CdI2-type TiCl2 in P-3m1 by vdW-DF-cx → net moment 0.00 μB per atom
α-Al2O3 in R-3c by rVV10 → elastic constant C33 450 GPa, elastic constant C44 127 GPa, elastic constant C66 149 GPa [experiment: C33 498 GPa (corundum, single crystal, 293 K, ultrasonic), C44 147.4 GPa (single crystal, 300 K), C66 170.5 GPa (corundum, single crystal)]
LaB6 in Pm-3m by hybrid DFT (HSE06) → energy of formation -0.59 eV per atom [experiment: formation enthalpy -0.5928 eV/atom (298 K, solution calorimetry in Pt)]
Na2W2O7 in Cmce by r²SCAN0 → lattice constant a 7.174 Å, lattice constant b 11.821 Å, lattice constant c 14.684 Å [experiment: a = 7.216, b = 11.899, c = 14.716 Å (diffraction, on the paper's own axes)]
Sr2CuO2Br2 in I4/mmm, on the r2SCAN+rVV10 structure by r²SCAN+rVV10 with independent particles and HSE06's gap → electronic permittivity 4.03
cubic spinel CdCr2O4 by B3LYP → spin moment of Cr 2.49 μB
Ruddlesden-Popper Ba2ZrS4 by PBE0 → volume 27.8 Å³ per atom
TbPO4 in I41/amd by LAK (remark: 4f levels left out) → calculated least direct gap 6.77 eV